compound & system & theory & band gap calculated using HSE06 with 30% Hartree–Fock exchange [eV] & measured \\
\hline
chalcopyrite CuBS$_{2}$ & share: 30 & HSE06 with 30% exact exchange & 2.96 & optical gap 3.61 eV (at an unstated temperature, by diffuse reflectance, on a powder) \\